First-principles data

r²SCAN run on Ag3K5F12 (No. 148) finished: ΔE_f = -2.2 eV/atom
r²SCAN run on MnTaP (No. 62) finished: ΔE_f = -0.8 eV/atom
r²SCAN run on WLu6O12 (No. 148) finished: D_calc = 9.76 g/cm3, formation energy with respect to competing phases = -10 meV per atom, E_coh = 7.18 eV/atom
HSE run on KSbS2 (R-3m) finished: calculated E_gap = 1.6 eV; vs experiment: KSbS2 (C2/c): band gap = 1.67 eV (polycrystal, 300 K, database entry flagged as not calculated)
r²SCAN run on PdMgSi (No. 62) finished: ΔE_f = -0.6 eV/atom
r²SCANh run on HfYO3F (No. 14) finished: ΔE_f = -4.0 eV/atom
r²SCAN run on Rb3SbTe4 (No. 217) finished: D_calc = 4.25 g/cm3, formation energy with respect to competing phases = 20 meV per atom, E_coh = 2.56 eV/atom
GGA-PBEsol run on Al3CoO6 (No. 146) finished: thermal pressure coefficient at 300 K (PBEsol) = 3.99 MPa/K